Compound & Space group & Case & Functional & Remark & net magnetic moment μ [Bohr magnetons per atom] & experimental value \\
\hline
Er$_2$Ba$_2$O$_5$ & C2/m & +2.25% biaxial strain in (010), no Poisson relaxation & r2SCAN & - & 0.67 & - \\
GaMn$_2$AgSe$_4$ & I-42m & using the AgCd$_2$GaSe$_4$ cell parameters & PBE0 & - & 1.25 & - \\
wolframite-type NiMoO4 & P2/c & +2.4% uniaxial strain along [100] & r2SCAN & not the ground state & 0.33 & - \\
CrAu$_2$O$_2$ & P-3m1 & (0001) plane strained biaxially by +1% & r2SCAN+SOC & doubtful: the k-mesh, or the interpolation on it, may be too coarse & 0.54 & - \\
Au$_8$Cr & I4/mmm & - & PBEsol & - & 0.48 & - \\
MnSc2S2Se2 & P1 & - & vdW-DF-cx+U & - & 0.71 & - \\
FeRbSe$_2$ & C2/c & - & r2SCAN0 & - & 0.00 & - \\
hexagonal SnFe$_3$ & - & under uniaxial strain of +1% in the [1-100] direction & AM05 & - & 1.65 & unstrained SnFe3 (P63/mmc): saturation moment per atom 1.7 μB (single crystal, 2 K, SQUID magnetometry) \\
NiPt & R-3m & (11-20) plane strained biaxially by +1% & r2SCAN+rVV10 & - & 0.56 & unstrained Ni0.5Pt0.5 (alloy, Fm-3m): saturation moment per atom 0.22 μB (average moment per atom) \\
SnCrO$_2$ & P6$_3$/mmc & (11-20) plane strained biaxially by +0.75% & LDA & - & 0.73 & - \\
CoCu5 & P4/mmm & +1.5% uniaxial strain along [001] & TASK & doubtful: the run may have ended in a false, metastable or unconverged electronic or spin state & 0.33 & - \\
Au$_3$RhIr$_2$Fe$_6$ & C2/m & - & PBEsol & - & 1.59 & - \\
V$_2$MgCl$_6$ & C2/m & - & r2SCAN+D3(BJ) & not the ground state & 0.67 & - \\
CsCl-type CoSi & Pm-3m & +6.75% [001]/[110] shear strain & PBEsol & - & 0.24 & - \\
CsNdO2 & R-3m & - & r2SCAN & - & 0.75 & - \\
Co$_2$CaSi$_2$ & I4/mmm & using the CaAg$_2$Si$_2$ cell parameters & PBEsol & - & 0.19 & - \\
MnSr$_2$O$_3$ & Immm & under uniaxial strain of -0.5% in the [010] direction & MS1 & - & 0.53 & - \\
NaRuF6 & R-3 & +1% biaxial strain in the (0001) plane, other dimensions held & MS1 & - & 0.38 & - \\
Ag2CoSnS4 & I-42m & -1.6% biaxial strain in the (100) plane & vdW-DF & - & 0.00 & - \\
Ni$_4$CaS$_2$O$_6$ & P-3m1 & - & r2SCAN & - & 0.15 & - \\
AgCoMg$_2$ & P4/mmm & using the Mg$_2$PtAg cell parameters & LDA & - & 0.04 & - \\
Au$_3$V & I4/mmm & - & r2SCAN+rVV10 & not the ground state & 0.65 & - \\
Mo$_3$ZrS$_6$Te$_2$ & P3m1 & - & PBEsol & - & 0.00 & - \\
CuAl2-type FeGe$_2$ & - & (110) plane strained biaxially by +0.8% & LDA & - & 0.38 & - \\
Zn$_3$Ni$_3$Si & R-3m & using the Ni$_3$Zn$_3$Ga cell parameters & WC & - & 0.00 & - \\
Cd3Pt6CoNi2 & C2/m & - & LDA & - & 0.33 & - \\
Sr2CrWO6 & I4/m & - & vdW-DF-cx & - & 0.20 & - \\
Co2Al3RuCu2 & I4mm & - & r2SCAN & - & 0.50 & - \\
NiCoIr$_2$ & C2/m & under uniaxial strain of +0.75% in the [100] direction & r2SCAN & - & 0.95 & - \\
Al$_3$Fe$_2$Mn & P4/mmm & - & AM05 & - & 0.54 & - \\
Ti4MoCu3 & P4/mmm & - & HSE12s & - & 0.36 & - \\
wolframite-type WNiO$_4$ & - & (001) plane strained biaxially by +2% & PBEsol+U & not the ground state & 0.33 & - \\